First-principles data

1. monoclinic AlCl3 [C2/m, #12], -0.5% uniaxial strain along [010]: PBE0 calculated band gap 7.33 eV
2. Ge2SSe [P21/m], -1.6% uniaxial strain along [100]: GLLB-SC calculated band gap 1.52 eV; vs expt.: unstrained Ge2SSe (alloy, Pnma): band gap 1.28 eV (optical absorption)
3. SrScB4C4 [P4/m], -3% uniaxial strain along [110], other dimensions held: DFT-PBEsol calculated band gap 0.00 eV
4. fluorite-type SiO2 [Fm-3m]: GLLB-SC calculated band gap 4.30 eV; vs expt.: SiO2 (phase not stated): band gap 9.2 eV
5. orthorhombic Ti2SiGe [Pmmm, #47], -0.5% biaxial strain in the (001) plane: rev-vdW-DF2 calculated band gap 0.00 eV
6. hexagonal Hg3AsSe4I [P6_3mc, #186], at 1.5 GPa: HSE06@PBE calculated band gap 1.90 eV; vs expt.: Hg3AsSe4I (P63mc): optical gap 2.13 eV (taken as an indirect gap, at an unstated temperature, from a Tauc plot of absorption, on a single crystal)
7. trigonal NbTiCa2Se6 [P-3m1, #164]: PW91 calculated band gap 0.00 eV
8. Cd2Sb2O7 [Fd-3m]: DFT-PBE calculated band gap 0.37 eV
9. tetragonal MgLiH2 [P4/mmm, #123]: DFT (r2SCAN) calculated band gap 0.00 eV
10. VS2, atomically thin sheet, +3% uniaxial strain in its plane, at right angles to a shortest lattice vector, other dimensions held: DFT (LDA) calculated band gap 0.00 eV
11. InGa3Al2N6 [Cm], -0.75% biaxial strain in the (001) plane: HSE06@PBE calculated band gap 2.82 eV
12. hexagonal WZrHfC [P-6m2, #187], on the lattice of HfTiWC: DFT-PBE calculated band gap 0.00 eV